Computed values

Within r²SCAN with independent particles and HSE06's gap, trigonal Rb2OTe (P321) is found to have an independent-particle electronic dielectric constant of 3.78, an Abbe number of 10.3, a difference in optical absorption threshold between polarizations of 0.14 eV, a theoretical maximum solar cell efficiency for a film 500 nm thick of 2.5 % and an α at λ = 589 nm of 0.00 per μm.

Within r²SCAN with independent particles and r²SCAN's gap, Na2PdSe2 (Cmc21) (gap: own, wavelength: 589, thickness: 500) is found to have an independent-particle electronic dielectric constant of 8.26.

rhombohedral zinc indium sulfide (R3m) was studied in r²SCAN+rVV10 with independent particles and r²SCAN+rVV10's gap, where its independent-particle electronic dielectric constant equals 7.28 and its difference in optical absorption threshold between polarizations equals 0.58 eV. Measurements on ZnIn2S4 (phase not stated) find an electronic permittivity of 6 (in the basal plane, 300 K, uniaxial (non-spinel) modification, infrared).

orthorhombic Li2TcN3 (Cmc2_1) was studied in r²SCAN with independent particles and HSE06's gap, where its independent-particle electronic dielectric constant equals 6.74, its difference in optical absorption threshold between polarizations equals 0.21 eV, its theoretical maximum solar cell efficiency for a film 500 nm thick equals 7.7 % and its α at λ = 589 nm equals 0.00 per μm.

Within r²SCAN+rVV10 with independent particles and HSE06's gap, InGa2Se3 (C2/m) is found to have an independent-particle electronic dielectric constant of 7.31, a difference in optical absorption threshold between polarizations of 1.31 eV, a theoretical maximum solar cell efficiency for a film 500 nm thick of 25.1 % and an α at λ = 589 nm of 1.81 per μm.

elpasolite Cs2KLuF6 (gap: HSE06, wavelength: 589, thickness: 500) was studied in r²SCAN with independent particles and HSE06's gap, where its independent-particle electronic dielectric constant equals 2.14.

Within r²SCAN with independent particles and HSE06's gap, MgTe2O5 (Pbcn) is found to have an independent-particle electronic dielectric constant of 4.21, an Abbe number of 20.0, a difference in optical absorption threshold between polarizations of 0.24 eV and an α at λ = 589 nm of 0.00 per μm.

Within r²SCAN+rVV10 with independent particles and HSE06's gap, cubic Ba2IrNbO6 (Fm-3m) (gap: HSE06, wavelength: 589, thickness: 500) is found to have an independent-particle electronic dielectric constant of 5.90.

vacancy-ordered double perovskite cesium tellurium chloride (gap: HSE06, wavelength: 589, thickness: 500) was studied in r²SCAN+rVV10 with independent particles and HSE06's gap, where its independent-particle electronic dielectric constant equals 3.97.

hexagonal dipotassium ditelluride (KTe) (P6_3/mmc) (gap: HSE06, wavelength: 589, thickness: 500) was studied in PBE with independent particles and HSE06's gap, where its independent-particle electronic dielectric constant equals 4.89.

K2MgZnP2 (Ibam) was studied in r²SCAN+rVV10 with independent particles and r²SCAN+rVV10's gap, where its independent-particle electronic dielectric constant equals 6.96 and its difference in optical absorption threshold between polarizations equals 0.46 eV.

Within r²SCAN+rVV10 with independent particles and r²SCAN+rVV10's gap, rhombohedral Na4SrAs2 (R-3m) is found to have an independent-particle electronic dielectric constant of 7.77 and a difference in optical absorption threshold between polarizations of 0.08 eV.

orthorhombic KAgO2 (Cmcm) was studied in an independent-particle absorption spectrum (r²SCAN, shifted to HSE06's gap), where its independent-particle electronic dielectric constant equals 4.02, its long-wavelength birefringence in the independent-particle approximation equals 0.695, its n(0) (IPA) equals 2.00, its Abbe number equals 11.2 and its calculated offset of the absorption edge above E_g equals 0.62 eV.

rock-salt strontium oxide was studied in r²SCAN with independent particles and HSE06's gap, where its independent-particle electronic dielectric constant equals 3.33, its Abbe number equals 36.6, its difference in optical absorption threshold between polarizations equals 0.00 eV, its theoretical maximum solar cell efficiency for a film 500 nm thick equals 0.0 % and its α at λ = 589 nm equals 0.00 per μm. When it is measured, the electronic permittivity is 3.46.

rhombohedral Cd2SeBr2 (R-3m) was studied in r²SCAN+rVV10 with independent particles and r²SCAN+rVV10's gap, where its independent-particle electronic dielectric constant equals 6.04 and its difference in optical absorption threshold between polarizations equals 0.44 eV.

Within r²SCAN with independent particles and r²SCAN+rVV10's gap, tetragonal NaLaSn2S4 (I-4m2) (gap: own, wavelength: 589, thickness: 500) is found to have an independent-particle electronic dielectric constant of 14.33.

K2NbP2 (Ibam) was studied in r²SCAN+rVV10 with independent particles and HSE06's gap, where its independent-particle electronic dielectric constant equals 8.60, its difference in optical absorption threshold between polarizations equals 0.77 eV and its α at λ = 589 nm equals 5.14 per μm.

K2S5 (P212121) was studied in an independent-particle absorption spectrum (r²SCAN+rVV10, shifted to HSE06's gap), where its independent-particle electronic dielectric constant equals 4.57, its long-wavelength birefringence in the independent-particle approximation equals 0.096, its n(0) (IPA) equals 2.14, its difference in optical absorption threshold between polarizations equals 0.06 eV and its calculated offset of the absorption edge above E_g equals 0.13 eV.

tetragonal ZnSn4O2(BO3)2 (P-4) was studied in r²SCAN with independent particles and HSE06's gap, where its independent-particle electronic dielectric constant equals 4.12, its Abbe number equals 10.7, its difference in optical absorption threshold between polarizations equals 0.05 eV, its theoretical maximum solar cell efficiency for a film 500 nm thick equals 2.3 % and its α at λ = 589 nm equals 0.00 per μm.

Within r²SCAN+rVV10 with independent particles and HSE06's gap, orthorhombic antimony telluroiodide (SbTeI) (Pnma) is found to have an independent-particle electronic dielectric constant of 12.03, a difference in optical absorption threshold between polarizations of 0.23 eV, a theoretical maximum solar cell efficiency for a film 500 nm thick of 23.9 % and an α at λ = 589 nm of 12.86 per μm.

cubic Rb2AgScCl6 (Fm-3m) was studied in r²SCAN+rVV10 with independent particles and HSE06's gap, where its independent-particle electronic dielectric constant equals 3.11, its Abbe number equals 32.8, its difference in optical absorption threshold between polarizations equals 0.00 eV and its α at λ = 589 nm equals 0.00 per μm.

orthorhombic silicon diiodide (SiI2) (Pnma) was studied in an independent-particle absorption spectrum (r²SCAN, shifted to HSE06's gap), where its independent-particle electronic dielectric constant equals 5.15 and its calculated offset of the absorption edge above E_g equals 0.08 eV.

orthorhombic GaTeCl (Pnnm) was studied in an independent-particle absorption spectrum (r²SCAN+D4, shifted to HSE06's gap), where its independent-particle electronic dielectric constant equals 5.77, its long-wavelength birefringence in the independent-particle approximation equals 0.268, its n(0) (IPA) equals 2.40, its Abbe number equals 10.1 and its calculated offset of the absorption edge above E_g equals 0.13 eV.

Within r²SCAN+rVV10 with independent particles and HSE06's gap, orthorhombic BCN (Imm2) is found to have an independent-particle electronic dielectric constant of 7.46, a difference in optical absorption threshold between polarizations of 3.10 eV and a theoretical maximum solar cell efficiency for a film 500 nm thick of 33.1 %.